{"compound": "B2NAs", "space_group": "P-6m2", "method": "LDA", "formation energy [eV per atom]": 0.62}
{"compound": "MnBiAlTe4", "system": "2D slab", "method": "GGA-PBE", "mean distance to the nearest neighbour [Å]": 2.886, "height between the outermost atoms [Å]": 10.57, "lattice constant a [Å]": 4.164, "mean distance from the Al site to its 6 nearest neighbours [Å]": 2.918}
{"compound": "SrGeTi2O6", "space_group": "P4mm", "method": "MACE-MPA-0 (machine-learned potential)", "remark": "doubtful: it relaxed to a cell whose proportions differ from the given one's by over 8%", "lowest optical phonon at the zone centre (negative if imaginary) [cm⁻¹]": 108.1}
{"compound": "HfZrGe2O8", "space_group": "Pmm2", "method": "GGA-PBEsol", "remark": "doubtful", "hole mass (harmonic mean over directions) [m_e]": 1.562}
{"compound": "LiTaO3", "space_group": "Cmcm", "method": "GGA-PBEsol", "bulk modulus [GPa]": 74, "experiment": "LiTaO3 (R3c): bulk modulus 125.9 GPa (single crystal, 298 K, constant E, Reuss value from measured single-crystal elastic constants)"}
{"compound": "Ba2SnTiO6", "space_group": "P4mm", "method": "PBE+U", "remark": "doubtful: it includes the strain energy of another functional's geometry", "energy relative to the P4/mmm structure [meV/atom]": -8.93}
{"compound": "InSc3O6", "space_group": "R3", "method": "LDA", "remark": "doubtful", "hole mass (harmonic mean over directions) [m_e]": 2.383}
{"compound": "NbCrGe", "space_group": "P3m1", "method": "GGA-PBEsol", "density of states within about 0.2 eV of the Fermi level [states/eV per atom]": 0.760, "mean Fermi velocity [10⁵ m/s]": 3.136, "Drude plasma energy (mean over directions) [eV]": 3.933, "Drude plasma energy (in the basal plane) [eV]": 4.066, "Drude plasma energy (along c) [eV]": 3.653, "resistivity times mean free path, ρλ (mean over directions) [10⁻¹⁶ Ω m²]": 12.88}
{"compound": "Sc2YGa2N5", "space_group": "R3m", "method": "r²SCAN", "formation energy [eV per atom]": -1.29}
{"compound": "Ta2RuN3", "space_group": "P-6", "method": "PET-OMat-S (machine-learned potential)", "remark": "without LO-TO splitting", "highest zone-center phonon frequency [cm⁻¹]": 717}
{"compound": "B6N5Sb", "space_group": "Cm", "method": "revPBE", "remark": "doubtful", "density of states within about 0.4 eV of the Fermi level [states/eV per atom]": 0.140}
{"compound": "ScInGa2O6", "space_group": "P-3m1", "method": "GGA-PBE", "remark": "without LO-TO splitting", "highest zone-center phonon frequency [cm⁻¹]": 647}
{"compound": "Ag3Cu3Sn2", "space_group": "Pmm2", "system": "P = 2.5 GPa", "method": "AM05", "volume [Å³ per atom]": 16.0}
{"compound": "H2O", "space_group": "P42nm", "method": "r2SCAN+D3(BJ)", "calculated band gap [eV]": 6.39, "experiment": "H2O (ice, P63/mmc): optical gap 7.4 eV (ultraviolet absorption edge)"}
{"compound": "Ca2TiSnO6", "space_group": "P4/mmm", "method": "r²SCAN", "volume [Å³ per atom]": 12.3}
{"compound": "TiSiGe", "space_group": "F222", "method": "MACE-MPA-0 (machine-learned potential)", "formation energy [eV per atom]": -0.46}
{"compound": "InGa2As3", "space_group": "Imm2", "system": "+3% [001] uniaxial strain", "method": "GFN1-xTB (tight binding)", "energy relative to the unstrained cell [meV/atom]": 3.535, "uniaxial stress, positive in tension [GPa]": 1.591}
{"compound": "SnGeN2", "space_group": "I-42d", "system": "at 16 GPa", "method": "GGA-PBEsol", "density of states within about 0.2 eV of the Fermi level [states/eV per atom]": 0.034}
{"compound": "MnSnSe3", "space_group": "R3", "system": "FM", "method": "GGA-PBE", "formation energy [eV per atom]": -0.38}
{"compound": "zinc-blende AlN", "system": "-0.75% [111] uniaxial strain", "method": "r²SCAN", "volume [Å³ per atom]": 10.4, "experiment": "unstrained AlN (P63mc): volume 10.43 Å³/atom (diffraction)"}
{"compound": "Ga4TeSe2S", "space_group": "P3m1", "method": "PBE+D3(BJ)", "lowest optical phonon at the zone centre (negative if imaginary) [cm⁻¹]": 19.55}
{"compound": "La2ScInO6", "space_group": "P21/c", "system": "(001) in-plane biaxial strain of -1.2%", "method": "GGA-PBEsol", "hole mass (harmonic mean over directions) [m_e]": 1.122, "energy relative to the unstrained cell [meV/atom]": 3.351, "mean in-plane stress, positive in tension [GPa]": -3.341}
{"compound": "GaAlSb2", "space_group": "Pmn21", "method": "PBEsol+D3", "calculated smallest direct gap [eV]": 0.824}
{"compound": "Ba2SbVO6", "space_group": "P4/mmm", "system": "FM", "method": "HSE", "net magnetic moment [μB per atom]": 0.18}